Computed values

rhombohedral SnSrS2 (R-3m, rhombohedral) | HSE06 | calculated minimum direct band gap: 1.90 eV
gamma-TeO2 (P212121) | r²SCAN | ion-clamped dielectric constant: 4.56 | frequency of the lowest Γ-point optical mode: 54 cm⁻¹ | highest zone-centre vibrational frequency including the LO shift: 818 cm⁻¹; vs expt.: TeO2 (alpha, tetragonal paratellurite, P41212): electronic permittivity = 5.38 (single crystal, along c, 300 K, FT-IR reflectance)
tetragonal ThCs4O4 (P42/nmc, tetragonal) | r²SCAN | E_form: -2.1 eV per atom
rhombohedral SnTiO3 (R-3, rhombohedral) | a calculation of effective masses (r2SCAN on HSE06's structure, without spin-orbit coupling) | hole effective mass in the lightest direction: 0.47 m₀ | highest hole effective mass in any crystal direction: 0.68 m₀ | energy separation between the highest and second-highest valence bands at the VBM k-point: 2.08 eV | closest approach in energy of the next band to the lowest conduction band in the vicinity of the CBM: 0.06 eV | minimum VB1–VB2 splitting over states near the VBM: 1.95 eV
rhombohedral Cu2LuSe2I (R-3m, rhombohedral) | a calculation of effective masses (r2SCAN on HSE06's structure, without spin-orbit coupling) | hole effective mass in the lightest direction: 0.578 m₀ | highest hole effective mass in any crystal direction: 0.865 m₀ | energy separation between the highest and second-highest valence bands at the VBM k-point: 0.00 eV
monoclinic CaCs2SiO4 (P21/m, monoclinic) | r²SCAN | density: 4.42 g cm⁻³ | energy of cohesion: 5.15 eV per atom
tetragonal NbZr2H2 (I4/mmm, tetragonal) | linear response in PBEsol | λ_ep: 0.81
MgSn2WO6 (R3) | r²SCAN | V/N: 16 Å^3/atom
hexagonal WP (P-6m2, hexagonal) | phonons alone in r2SCAN, at 300 K | electron λ_mfp (300 K, r2SCAN): 10.7 nm
CsYMo2O8 (P2/c) | HSE06 | magnetic moment per atom: 0.0 μ_B/atom
rhombohedral Zr2MgCaN4 (R-3m, rhombohedral) | HSE06 | calculated minimum direct band gap: 2.58 eV
rock-salt ScS (Fm-3m) | anisotropic Eliashberg theory in PBEsol | superconducting transition temperature from anisotropic Eliashberg theory: 6.7 K; vs expt.: superconducting temperature = 4.8 K (by specific heat, on a polycrystal)
orthorhombic AuAgK2I4 (Fmm2, orthorhombic) | r2SCAN+rVV10 | density: 4.88 g cm⁻³ | energy of cohesion: 2.71 eV per atom
tetragonal TiOF2 (P4/mmm, tetragonal) | r²SCAN | calculated minimum direct band gap: 2.58 eV
Rb2W4O13 (P1) | r²SCAN | density: 6.58 g cm⁻³ | E_compound − E_competing phases: -17 meV atom⁻¹ | energy of cohesion: 6.07 eV per atom
B1 ZnO, carriers: electrons | full matrix elements in PBEsol, on HSE06's bands | μ_n computed using full matrix elements: 410 cm2/V·s